Within hybrid DFT (HSE06), orthorhombic Al1 As1 Ga2 P2 (Imm2, #44) (+2% biaxial strain parallel to (010)) is found to have a computed smallest direct gap of 2.267 eV. Within DFT (LDA), wurtzite-derived Mg₂PN₃ is found to have a computed smallest direct gap of 4.411 eV. Within hybrid DFT (HSE06), ZnGaAsS (R3m) is found to have a computed smallest direct gap of 1.947 eV. tetragonal In1 N2 Sc1 (P4/nmm, #129) (-1.5% biaxial strain parallel to (001)) was studied in hybrid DFT (HSE06), where its computed smallest direct gap equals 1.685 eV. Within HISS, tetragonal Au1 I4 K5 (I4/mmm, #139) is found to have a computed smallest direct gap of 3.670 eV. Within HISS+SOC, orthorhombic Hg1 Li2 S2 Se2 Si1 (Fmm2, #42) is found to have a computed smallest direct gap of 3.030 eV. orthorhombic Al2 B1 Ga1 P4 (Pmm2, #25) was studied in PBEsol+D3(BJ), where its computed smallest direct gap equals 0.711 eV. Measurements on Cd0.5Zn0.5S0.5Se0.5 (wurtzite, P63mc) find a band gap of 2.45 eV (film, 300 K, optical transmission). orthorhombic Cd1 S1 Se1 Zn1 (Pmm2, #25) (+1.2% biaxial strain parallel to (001)) was studied in hybrid DFT (HSE06), where its computed smallest direct gap equals 2.029 eV. rhombohedral Ir4 P4 S1 Te3 (R3, #146) (under biaxial strain of +3% in the (0001) plane, other dimensions fixed) was studied in DFT (PBEsol), where its computed smallest direct gap equals 1.178 eV. tetragonal Ge2 Hf1 O8 Zr1 (I4̄m2, #119) (+3% biaxial strain parallel to (100)) was studied in ωB97X, where its computed smallest direct gap equals 11.00 eV. rhombohedral As1 Cd1 I1 Sr1 (R3̄m, #166) was studied in CAM-B3LYP (remark: doubtful: the k-mesh, or the interpolation on it, may be too coarse), where its computed smallest direct gap equals 4.434 eV. Experiment gives unstrained Cu2 Mg1 S4 Si1 (Pmn21) a band gap of 3.2 eV (powder, UV/Vis/NIR diffuse reflectance). Within DFT (r2SCAN), tetragonal Cu2 Mg1 S4 Si1 (I4̄2m, #121) (under biaxial strain of +2.25% in the (001) plane, other dimensions fixed) is found to have a computed smallest direct gap of 1.867 eV. Within GAM, trigonal Al3 In1 N6 Sc2 (P3̄m1, #164) (+1.6% biaxial strain parallel to (0001)) is found to have a computed smallest direct gap of 1.975 eV. trigonal S1 Se1 Zn2 (P3m1, #156) (+0.5% biaxial strain parallel to (0001)) was studied in hybrid DFT (HSE06), where its computed smallest direct gap equals 2.676 eV. Within hybrid DFT (HSE06), orthorhombic Li1 N1 O1 Ti1 (Pmmn, #59) is found to have a computed smallest direct gap of 2.236 eV. Within B3PW91, RbLiO (P4/nmm) is found to have a computed smallest direct gap of 2.316 eV. monoclinic Bi1 Sb1 Se6 Y2 (Pm, #6) (with the lattice vectors of Y₂BiSbS₆) was studied in DD-RSH-CAM+SOC, where its computed smallest direct gap equals 0.893 eV. trigonal Cd2 Mg1 S3 (P3̄m1, #164) (-0.5% biaxial strain parallel to (0001)) was studied in HLE17, where its computed smallest direct gap equals 2.309 eV. Measurements on unstrained SrTiO3 (perovskite, I4/mcm) find a band gap of 3.26 eV (single crystal, 3 K, optical absorption). Within DD-RSH-CAM, antiferrodistortive strontium titanium trioxide (shear strain of +2.4% between the [110] and [001] directions) is found to have a computed smallest direct gap of 4.386 eV. hexagonal Mg1 Se3 Zn2 (P6₃mc, #186) was studied in OFR2, where its computed smallest direct gap equals 1.827 eV. Within DFT (PBEsol), rhombohedral Al1 In2 N7 Sc4 (R3m, #160) is found to have a computed smallest direct gap of 1.677 eV. Within PBE0, tetragonal Ga2 Li1 Na1 S4 (I4̄, #82) is found to have a computed smallest direct gap of 4.730 eV. Within HSEsol, 2H-copper aluminum dioxide (P6₃/mmc, #194) (-0.8% biaxial strain parallel to (101̄0)) is found to have a computed smallest direct gap of 3.828 eV, an energy relative to the unstrained structure of 2.062 meV per atom and a half-trace of the in-plane stress tensor (compression negative) of -4.318 GPa. rhombohedral Na3 S1 Se3 Ta1 (R3m, #160) (with the lattice vectors of Ag₃TaSSe₃) was studied in DD-r2SCANH, where its computed smallest direct gap equals 4.999 eV.